Calculated properties

- Sc6CuAuAl4 [I4/mmm]: r2SCAN calculated VBM–CBM gap 0.00 eV
- cubic AgInPdZn [No. 216]: GAM calculated VBM–CBM gap 0.00 eV
- Rh5NiIn6 [P2/m], (001) surface, 20.5 Å film: HSE06 calculated VBM–CBM gap 0.00 eV
- tetragonal Al4InRh5 (110) [No. 123], 8.4 Å thick layer: r2SCAN calculated VBM–CBM gap 0.00 eV
- monoclinic Br2PtSe2 [No. 12], 2D sheet, 2-layer slab: r2SCAN+rVV10 calculated VBM–CBM gap 0.93 eV
- monoclinic Nb2O5 (diniobium pentoxide) [No. 11]: HSE06+D3 calculated VBM–CBM gap 4.34 eV [observed: Nb2O5 (phase not stated): band gap = 3.4 eV (n-type)]
- rhombohedral At2Cd [No. 166]: PBEsol+D3 calculated VBM–CBM gap 1.30 eV
- Y4Ag2InGa [R-3m], (11-20) surface, 10.2 Å film: HSE06 calculated VBM–CBM gap 0.00 eV
- orthorhombic Br5Hf2I [No. 38]: r2SCAN (remark: doubtful: the gap is so narrow that the bands may be crossed or inverted) calculated VBM–CBM gap 0.13 eV
- orthorhombic BaCaO2 (010) [No. 62], 3.7 Å thick layer: HSEsol calculated VBM–CBM gap 2.35 eV
- trigonal Al5Ni (10-10) [No. 164], 7.3 Å thick layer: HSE06 calculated VBM–CBM gap 0.00 eV
- cementite-type CCr3: MGGAC calculated VBM–CBM gap 0.00 eV
- orthorhombic Co2Ni2TaZr [No. 44]: PBEsol calculated VBM–CBM gap 0.00 eV
- La6GaSb2, (10-10) film, about 15 Å thick (on the ordered crystal's own axes), with Y for the outermost La: HSE06 calculated VBM–CBM gap 0.00 eV
- monoclinic Cl3CrRb (100) [No. 15], 12.0 Å thick layer: HSEsol (remark: not the ground state) calculated VBM–CBM gap 3.18 eV
- monoclinic AlIn2PdPtRhZr3 [No. 6]: HSE06 calculated VBM–CBM gap 0.00 eV
- MgCd3SeTe3 [P3m1], (11-20) surface, 9.0 Å film: r2SCAN calculated VBM–CBM gap 2.16 eV
- monoclinic BiLi6Sb [No. 12]: PBEsol calculated VBM–CBM gap 0.35 eV
- monoclinic Al2GaN3 (100) [No. 12], 6.2 Å thick layer: r2SCAN calculated VBM–CBM gap 2.08 eV [observed: Al2GaN3 (alloy, P63mc): band gap = 4.87 eV (film, optical transmittance and reflectance)]
- tetragonal Ga2GeSe (110) [No. 122], 8.1 Å thick layer: vdW-DF-cx calculated VBM–CBM gap 0.93 eV
- tetragonal AgLiO2Sr [No. 115]: PBEsol calculated VBM–CBM gap 1.77 eV
- orthorhombic AgCaSb (010) [No. 62], 6.8 Å thick layer: HSE06 calculated VBM–CBM gap 0.87 eV
- monoclinic Au3Sc4Sn [No. 12]: r2SCAN calculated VBM–CBM gap 0.00 eV
- monoclinic CoTa5 [No. 10]: PBEsol (remark: doubtful: it relaxed to a cell whose proportions differ from the given one's by over 8%) calculated VBM–CBM gap 0.00 eV